Crystal, Symmetry, System, Method, Remark, Theoretical smallest direct gap [eV], measured
gallium monosulfide, -, 2D sheet, LDA, -, 2.328, -
disilicon dinitride oxide, Cmc2_1, P = 15 GPa, HSE06@PBE, -, 7.538, -
ordered Cd0.2Zn0.8O, R3m, at the lattice parameters of MgZn4O5, BLYP, -, 0.345, -
ordered Ga0.25Al0.75N, Cm, +0.5% biaxial strain parallel to (001), HSE06@PBE, -, 4.789, "Ga0.25Al0.75N (alloy, wurtzite, P63mc): band gap 5.25 eV (film, 300 K, deep-UV photoluminescence)"
boron monophosphide, P6_3/mmc, -, r²SCAN, doubtful: the gap is so narrow that the bands may be crossed or inverted, 0.209, "BP (F-43m): smallest direct gap 4.25 eV (film, photo- and electroreflectance)"
B2NP, R3m, +2% biaxial strain parallel to (0001), GW (G0W0@PBE), -, 2.388, -
PbSi5C6, P3m1, -, HSE06, -, 1.704, -
ordered Zr0.5Ti0.5O2, P4/nbm, -, GLLB-SC, -, 5.249, "Zr0.5Ti0.5O2 (alloy, Pbcn): band gap 3.65 eV (diffuse reflectance at room temperature)"